BaSrCd2 (R3m), on the lattice of BaSrZn2 by r²SCAN -> density of states within about 0.2 eV of the Fermi level 1.031 states/eV per atom, mean Fermi velocity 2.910 10⁵ m/s, elastic constant C11 47.02 GPa, elastic constant C12 40.84 GPa, elastic constant C13 25.08 GPa, elastic constant C33 21.92 GPa
orthorhombic SnSrSe2 (Pmc2_1) by GGA-PBEsol -> formation energy -1.25 eV per atom
hexagonal gadolinium(III) hydride (P6_3/mmc), -1% biaxial strain in the (0001) plane by GGA-PBEsol -> volume 9.5 Å³ per atom [lab value: unstrained GdH3 (P-3c1): volume 10.13 Å³/atom (diffraction)]
tetragonal Ga2CuPS2 (I-4m2) by LDA -> bulk modulus 93 GPa
YAB (YAl3B4O12) (R32), at 4 GPa by r²SCAN (remark: doubtful) -> mean electron effective mass 2.46 electron masses
Ti2RuSi2 (P4/mbm), -2.4% uniaxial strain along [100] by GGA-PBEsol -> volume 14.2 Å³ per atom
Sn5Ge10Pb (P3m1) by PBEsol+SOC -> density of states within about 0.4 eV of the Fermi level 0.144 states/eV per atom
monoclinic CrRbI3 (C2/m), spins alternating (001) planes by GGA-PBEsol -> density 4.768 g/cm³, mean distance to the nearest neighbour 2.934 Å
NbSeSH (R3m), -4.5% uniaxial strain along [11-20] by TM -> hole mass (harmonic mean over directions) 0.698 m_e
monoclinic Cd2AuAg3Ge2S4Se4 (C2) by GGA-PBEsol -> volume 23.8 Å³ per atom
hexagonal Al2AuNi3 (P6/mmm) by GGA-PBEsol -> volume 14.3 Å³ per atom
rhombohedral indium gallium zinc oxide (R3m), +1.5% biaxial strain in the (10-10) plane by PBEsol+D3 -> theoretical band gap 1.17 eV [lab value: unstrained InGaZnO4 (R-3m): band gap 3.5 eV (single crystal)]
tetragonal Ni4Co5 (I4/mmm), +2.25% shear strain between [001] and [110] by r²SCAN -> density of states within about 0.2 eV of the Fermi level 0.915 states/eV per atom, spin polarisation near the Fermi level -71.05 %, largest spin moment on one atom 1.886 μB
tetragonal GaZnAg2Pd4 (P4/mmm), on the lattice of Pd4Ag2ZnHg by HSE06 -> bulk modulus 94 GPa
tetragonal SnZn2Ni4Fe (P4/mmm) by MACE-MPA-0 (machine-learned potential) (remark: not the ground state; doubtful: it relaxed to a cell whose proportions differ from the given one's by over 8%) -> shear modulus (Hill average) 48.59 GPa, Young's modulus (Hill average) 131.1 GPa, elastic constant C11 207.2 GPa, elastic constant C12 77.48 GPa, elastic constant C13 143.2 GPa, elastic constant C33 186.0 GPa
chalcopyrite-type CuPN2, +0.8% biaxial strain in the (100) plane by GGA-PBEsol -> energy relative to the unstrained cell 0.973 meV/atom, mean in-plane stress, positive in tension 2.530 GPa